{"formula": "Be2GeSiAs4", "sg": "I-4", "xc": "DFT-r2SCAN", "atomic volume [Å³ per atom]": 19.4}
{"formula": "orthorhombic palladium diselenide", "sg": "Pbca", "xc": "r2SCAN+rVV10", "atomic volume [Å³ per atom]": 21.9, "measured": "volume = 21.20 Å³/atom (diffraction)"}